Calculated properties

We ran LDA on SiGe8C (space group R3m) and found that its volume is 20.2 Å³/atom.
We ran LDA on In3GaP2Sb2 (space group Cm) and found that its volume is 27.6 Å³/atom.
We ran HSE06+D3(BJ) on NbSe2 (space group P63/mmc) and found that its volume is 19.8 Å³/atom. When NbSe2 (P-6m2) is measured, the volume is 21.56 Å³/atom (diffraction).
When CdZr2N (space group R-3m) is calculated with GGA-PBEsol, the volume is 17.0 Å³/atom.
When CsRb2As (space group Fm-3m) is calculated with MS2, the volume is 39.4 Å³/atom.
When Cd3Zn4Te7 (space group R3m) is calculated with HSE, the volume is 31.7 Å³/atom.
We ran GGA-PBEsol on MgBeGe2As4 (space group I-4) and found that its volume is 22.0 Å³/atom.
We ran MS-PBEl on TiTa2Ru3 (space group P4/mmm) and found that its volume is 15.2 Å³/atom.
When Ti3Si3Mo2Ru4 (space group I4/mmm) is calculated with r²SCAN+SOC, the volume is 13.7 Å³/atom.
We ran vdW-DF2 on Ba3HfZrTiO9 (space group P3m1) and found that its volume is 14.9 Å³/atom.
When CuNb2Sb3 (space group P-4m2) (uniaxial strain ε = -0.75% along [001]) is calculated with TM, the volume is 19.2 Å³/atom.
We ran GGA-PBEsol on Ba3MoO6 (space group C2/m) and found that its volume is 16.5 Å³/atom.
We ran BEEF-vdW on WIr7 (space group Fm-3m) and found that its volume is 14.8 Å³/atom.
We ran optB88-vdW on Ti3WCo2 (space group P4/mmm) and found that its volume is 14.0 Å³/atom.
We ran WC on ZnGa2SiP4 (space group I-42m) and found that its volume is 19.7 Å³/atom.
When InGaAl4P2Bi4 (space group Cm) is calculated with HSE, the volume is 28.5 Å³/atom.